In experiments on TiAl (P4/mmm), the formation enthalpy is -72.7 kJ/mol. According to MS2, γ-titanium aluminide (space group P4/mmm) has a heat of formation of -0.43 eV per atom.